PbCdSe2 (C2/m) by PET-MAD-S 1.6 (machine-learned potential) → mean atomic volume 26.1 A^3/atom
C20H8Se2 (P2_1/c) by SevenNet-0+D3(BJ) (machine-learned potential) (remark: doubtful: it relaxed to a cell whose proportions differ from the given one's by over 8%) → mean atomic volume 10.6 A^3/atom
alpha-carbon tetrafluoride, under 8 GPa pressure by LDA → mean atomic volume 8.7 A^3/atom; vs observed: CF4 (C2/c) at ambient pressure: volume 13.32 Å³/atom (diffraction)
Al3In2As2Sb3 (Cm) by r²SCAN → mean atomic volume 28.9 A^3/atom
ScInTe3 (Cmc21), -1.5% uniaxial strain along [100] by M08-HX → calculated E_g (direct) 3.704 eV
L10 PtNi by LDA → net magnetization 0.23 μB/atom; vs observed: Ni0.5Pt0.5 (alloy, Fm-3m): saturation moment per atom 0.22 μB (average moment per atom)
Pb6Zn4Se2TeS7 (Pm) by PET-OMat-S (machine-learned potential) (remark: without LO-TO splitting) → highest optical phonon frequency at Γ 322 1/cm
YAlB2O6 (R-3) by mBEEF → mean atomic volume 9.8 A^3/atom
Mg5Ir6Al (Immm) by r²SCAN → enthalpy of formation -0.45 eV atom⁻¹
Ba2SrMgTe4 (P2/m) by HSE06 → calculated energy band gap 2.18 eV
MnCdNi2 (I4/mmm) by HSE06 → electronic DOS in a window of about ±0.4 eV centered on the Fermi energy 0.212 states/eV per atom, largest on-site spin moment 4.269 μB
S (Pnnm) by r2SCAN+D3(BJ) → orientationally averaged effective hole mass (harmonic average) 1.134 m_e
HfZrIr2Co2In2 (P-4m2), biaxially strained by -2.4% in the (001) plane by PBEsol → lattice constant a 4.375 Å, unit-cell parameter c 6.597 Å, density ρ 13.18 g/cc, average nearest-neighbor distance 2.734 Å, shortest In–neighbor distance in the first coordination shell 2.728 Å, maximum first-shell bond length around indium 2.751 Å
ZnNi5 (P6/mmm) by PET-OMat-S (machine-learned potential) → mean atomic volume 12.3 A^3/atom
GeSi10C5 (P3m1), under 12 GPa pressure by HSE06 → electronic DOS in a window of about ±0.4 eV centered on the Fermi energy 0.181 states/eV per atom
C10H12As2O4 (P-1) by MGGAC (remark: doubtful) → orientationally averaged effective hole mass (harmonic average) 5.380 m_e
FePt2Pd6 (C2/m), shear strain of +4.5% between the [001] and [010] directions by AM05 → electronic DOS in a window of about ±0.2 eV centered on the Fermi energy 1.109 states/eV per atom, spin polarisation near the Fermi level -8.62 %, largest on-site spin moment 3.261 μB
NiFe3O6 (Cmmm), -3% uniaxial strain along [001] by PBEsol (remark: doubtful) → mean atomic volume 9.3 A^3/atom
VNiCoGa (F-43m) by SevenNet-l3i5 (machine-learned potential) → mean atomic volume 12.0 A^3/atom
TaCoSi (F-43m) by PBEsol (remark: without LO-TO splitting) → highest optical phonon frequency at Γ 343 1/cm
C18H14O2Se2 (P-1) by rVV10 (remark: without LO-TO splitting) → highest optical phonon frequency at Γ 3104 1/cm
CuAlF4 (P-43m) by LDA → mean atomic volume 12.7 A^3/atom
Mg6ZnAl (Amm2) by r²SCAN → electronic DOS in a window of about ±0.4 eV centered on the Fermi energy 0.361 states/eV per atom, total energy with respect to the P4/mmm-ordered phase 0.386 meV per atom
Rb2K2CdBi2 (R-3m), biaxially strained by +1% in the (10-10) plane by PBEsol (remark: doubtful) → orientationally averaged effective hole mass (harmonic average) 1.194 m_e
GeZr2C2Sn (I-4m2) by HSE06 → calculated energy band gap 0.00 eV
V4InC2As (P-6m2) by PBEsol → enthalpy of formation -0.54 eV atom⁻¹
Mg2CdHgTe4 (I-4) by r²SCAN → mean atomic volume 34.5 A^3/atom
Cs4Cu2PSb (Amm2) by PBEsol → mean atomic volume 34.8 A^3/atom
Ni2CuIn5 (Imm2) by HSE03 → electronic DOS in a window of about ±0.2 eV centered on the Fermi energy 0.376 states/eV per atom
VIrRhCo (Pmmm), at 4 GPa by HSE06 → electronic DOS in a window of about ±0.2 eV centered on the Fermi energy 0.336 states/eV per atom, average v_F 5.774 10⁵ m/s
In4Te3 (Pnnm), -3% biaxial strain in the (100) plane by HSE06 → calculated E_g (direct) 0.324 eV; vs observed: unstrained In4Te3 (In4Se3 type, orthorhombic, Pnnm): band gap 0.48 eV (direct)
Al5PAs3Sb (Imm2), at the lattice parameters of Ga5PAs3Sb by HSE12s+SOC → calculated E_g (direct) 1.563 eV, orientationally averaged effective hole mass (harmonic average) 0.286 m_e